At the r2SCAN+D3(BJ)-ATM level, Ti5TaAu2 (P-4m2) shows a density of states within about 0.2 eV of the Fermi level of 0.707 states/eV per atom.
According to HSE06+D3(BJ), BiSb3S6 (Cm) (1.5 GPa) has a computed band gap of 0.86 eV.
At the non-SCC DFTB (tight binding) level, α-cristobalite SiO2 (P4_12_12) (ε_biax = +2% in the (100) plane) shows a volume of 14.1 Å³ per atom. As measured, unstrained SiO2 (P41212) has a volume of 14.27 Å³/atom (diffraction).
According to r2SCAN+D3(BJ)-ATM, HfO2 (Pmn2_1) (shear strain of +3.38% between the [100] and [010] directions) has a lowest optical phonon at the zone centre (negative if imaginary) of 116.3 cm⁻¹, a mean electronic relative permittivity of 4.689 and a long-wavelength refractive index (mean over directions) of 2.166. Experiment gives unstrained HfO2 (phase not stated) an electronic permittivity of 4 (from refractive index squared) and a refractive index of 1.95 (infrared).
At the MS1 level, CaFePtSi2 (I-4m2) shows a density of states within about 0.2 eV of the Fermi level of 0.354 states/eV per atom.
At the DFT-HSE06 level, wolframite InTaO4 (ε_biax = +1% in the (001) plane) shows a longest distance from In to its first shell of neighbours of 2.260 Å and a strain normal to the (001) plane of -0.881 %.
At the DFT-r2SCAN level, Cd3HgZnSTe4 (Cm) shows an energy of formation of -0.51 eV per atom.
At the PET-MAD-S 1.6 (machine-learned potential) level, AgScSe2 (I-42d) shows a volume of 27.7 Å³ per atom.
At the DFT-r2SCAN level, Ni5Ag (Cmmm) shows a net moment of 0.57 μB per atom.
According to DFT-HSE06, Hf2GePtS8 (C2/m) (keeping the Hf2SnPtS8 lattice) has a mean distance to the nearest neighbour of 2.452 Å and a mean distance from the Ge site to its 6 nearest neighbours of 2.466 Å.
According to DFT-r2SCAN, NiGeO3 (R-3) (remark: doubtful) has a hole mass (harmonic mean over directions) of 4.049 m_e.
According to DFT-r2SCAN, YAlSi (P-6m2) (remark: doubtful) has a resistivity at 300 K of 28.6 μΩ cm.